DFT results

compound & space group & method & dν/dP of the highest-wavenumber mode [cm-1/GPa] & Gruneisen parameter of the highest phonon mode & minimum mode Grüneisen parameter for frequencies at or above 50 cm-1 & bulk modulus of elasticity [GPa] & experiment \\
\hline
ScNiGe & Pnma, orthorhombic & DFT (r2SCAN) & 4.0 & 1.80 & 0.6 & 132 & - \\
wolframite-type MgMoO4 & P2/c, monoclinic & DFT (r2SCAN) & 4.1 & 0.64 & -0.21 & 141 & - \\
W3Mo & P4/mmm & DFT (r2SCAN) & 1.7 & 2.04 & 1.1 & 307 & - \\
Mg3CdSe4 & P-43m & r²SCAN+rVV10 & 7.2 & 1.22 & -2.3 & 51 & - \\
BaYAgSe3 & Cmcm, orthorhombic & r²SCAN+rVV10 & 4.3 & 1.10 & 0.79 & 50 & - \\
Mn2As & P4/nmm, tetragonal & DFT (r2SCAN) & 5.0 & 1.44 & 0.8 & 74 & - \\
thortveitite-type Ca2As2O7 & C2/m, monoclinic & DFT (r2SCAN) & 6.7 & 0.62 & -1.4 & 87 & - \\
FeNbF6 & P-1 & r²SCAN+U & -6.5 & -0.11 & -1.2 & 11 & - \\
Ag3AsO4 & P-43n, cubic & DFT (r2SCAN) & 4.7 & 0.53 & 0.39 & 86 & - \\
cristobalite-type BAsO4 & - & DFT (r2SCAN) & -0.4 & -0.02 & -0.02 & 55 & bulk modulus = 49 GPa (powder, high-pressure X-ray diffraction) \\
fluorite-type AuGa2 & - & DFT (r2SCAN) & 4.0 & 2.40 & 2.0 & 89 & - \\
SrAg2 & Imma, orthorhombic & DFT (r2SCAN) & 5.6 & 1.90 & 0.4 & 45 & - \\